First-principles data

Sc4SbTe2S2 [C2/m]; SG4 (remark: doubtful: it includes the strain energy of another functional's geometry); formation energy per atom -1.41 eV per atom
ZrTe [P4/nmm], atomically thin sheet, number of layers: 1; PET-MAD-S 1.6+D3(BJ) (machine-learned potential); formation energy per atom -0.95 eV per atom
Hf2ZrNbN3 [R3m]; LDA (remark: doubtful: it includes the strain energy of another functional's geometry); formation energy per atom -1.83 eV per atom
SrBeSbH [P3m1]; PET-OMat-S (machine-learned potential); formation energy per atom -0.60 eV per atom
Mg2TiO4 [P4122]; PBEsol; formation energy per atom -2.95 eV per atom [experimental value: Mg2TiO4 (Fd-3m): formation enthalpy -2164 kJ/mol, or -3.2046 eV/atom (298 K)]
NaSi5Ge [Cmc21]; r²SCAN; formation energy per atom 0.05 eV per atom
CaZnIn4 [Cmcm]; HSE06 (remark: doubtful: it includes the strain energy of another functional's geometry); formation energy per atom -0.22 eV per atom
Cs2InCrI3Cl3 [Fmm2]; MACE-MPA-0 (machine-learned potential); formation energy per atom -1.29 eV per atom
Mg4HgPbSe4Te2 [Cm]; HSE06 (remark: doubtful: it includes the strain energy of another functional's geometry); formation energy per atom -0.97 eV per atom
Mn4AlSnC2 [P-6m2]; r²SCAN (remark: not the ground state; doubtful); formation energy per atom -0.07 eV per atom
Hf5CN4 [I4/mmm]; HSE06 (remark: doubtful: it includes the strain energy of another functional's geometry); formation energy per atom -1.66 eV per atom
NaPSe3 [C2/m]; HSE06; formation energy per atom -0.50 eV per atom
AlIn3P4 [Cmce]; HSE06 (remark: doubtful: it includes the strain energy of another functional's geometry); formation energy per atom -0.03 eV per atom
SrCaTe4 [P4/nbm]; MACE-MPA-0 (machine-learned potential); formation energy per atom -1.12 eV per atom
Mg3Y3Au2Ag [P-62m]; PBEsol; formation energy per atom -0.58 eV per atom
Y3GaS6 [Cmc21]; MACE-MPA-0 (machine-learned potential); formation energy per atom -1.75 eV per atom
CdHg3SeS3 [R3m]; r²SCAN+D4 (remark: doubtful: it includes the strain energy of another functional's geometry); formation energy per atom -0.37 eV per atom
La3Zn2Ga [Cmmm]; HSE06 (remark: doubtful: it includes the strain energy of another functional's geometry); formation energy per atom -0.44 eV per atom
Ni2Cu2AlIn2 [Amm2]; PBEsol; formation energy per atom -0.11 eV per atom
Na2ThP2 [P-3m1]; r²SCAN; formation energy per atom -1.05 eV per atom
Sr3PtAl3Sn2 [P-62m]; r²SCAN-L; formation energy per atom -0.59 eV per atom
HfTiC2 [Pmmn]; PET-OMAD-S (machine-learned potential); formation energy per atom -0.92 eV per atom
Ni2CuAl [I4/mmm]; mBEEF (remark: doubtful: it includes the strain energy of another functional's geometry); formation energy per atom -0.45 eV per atom [experimental value: Ni2CuAl (alloy, Pm-3m): formation enthalpy -155.6 kJ/mol (high-temperature direct reaction calorimetry)]
Sb2Te5 [C2/m]; r²SCAN+D3(BJ); formation energy per atom 0.02 eV per atom